Computed values

Within PBE+D4, beta-InSe [P63/mmc] (at 0.5 GPa) is found to have an average volume per atom of 29.2 Å³/atom. Within PET-OMat-S (machine-learned potential), rhombohedral thallium bismuth telluride TlBiTe₂ [R3̄m, rhombohedral] is found to have an average volume per atom of 36.6 Å³/atom. cubic titanium oxide TiO [Pm3̄m, cubic] was studied in SevenNet-l3i5 (machine-learned potential), where its average volume per atom equals 11.4 Å³/atom. As measured, TiO (Fm-3m) has a volume of 9.89 Å³/atom (diffraction). Within MACE-MPA-0 (machine-learned potential), rhombohedral BiAlO₃ (-1% equibiaxial strain in (0001)) is found to have an average volume per atom of 11.4 Å³/atom. cubic ordered Ga₀.₂₅In₀.₇₅N [P4̄3m, cubic] was studied in DFT-r2SCAN, where its average volume per atom equals 14.5 Å³/atom. Ni was studied in DFT (LDA), where its average volume per atom equals 10.0 Å³/atom. Experimentally, it has a volume of 10.94 Å³/atom (293 K, diffraction). monoclinic niobium titanium vanadium selenide Nb₂TiVSe₈ [C2/m, monoclinic] was studied in DFT-PBEsol, where its average volume per atom equals 20.4 Å³/atom. Within PBE+U, tetragonal lithium europium antimonide LiEu₄Sb₂ [I4̄2d, tetragonal] is found to have an average volume per atom of 35.5 Å³/atom. tetragonal ordered In₀.₅Al₀.₅YN₂ [P4̄m2, tetragonal] (-0.5% [100] uniaxial strain) was studied in SevenNet-l3i5+D3(BJ) (machine-learned potential), where its average volume per atom equals 14.9 Å³/atom. Within DFT-PBEsol, monoclinic ordered In₀.₅Ga₀.₅P₀.₅As₀.₅ [Cm, monoclinic] (+1.5% [010] uniaxial strain) is found to have an average volume per atom of 24.1 Å³/atom. 1T-CrTe₂ was studied in rVV10, where its average volume per atom equals 26.7 Å³/atom. monoclinic ordered CsPbCl₁.₅Br₁.₅ [Cm, monoclinic] (-1.6% equibiaxial strain in (100)) was studied in PET-OMAD-S+D3(BJ) (machine-learned potential), where its average volume per atom equals 36.3 Å³/atom. Within DFT-PBE, tetragonal Bi₂Pd is found to have an average volume per atom of 25.5 Å³/atom. In the lab, Bi2Pd (I4/mmm) shows a volume of 24.46 Å³/atom (diffraction). K3SbCl6 [Fm-3m] was studied in DFT-PBEsol, where its average volume per atom equals 33.8 Å³/atom. orthorhombic ordered Ga₀.₅Al₀.₅As [Pmc2₁, orthorhombic] was studied in DFT-PBEsol, where its average volume per atom equals 22.8 Å³/atom. Within DFT-PBEsol, orthorhombic ordered BaZr₀.₅Ti₀.₅O₃ [Pmm2, orthorhombic] (+1.6% [100] uniaxial strain) is found to have an average volume per atom of 14.0 Å³/atom.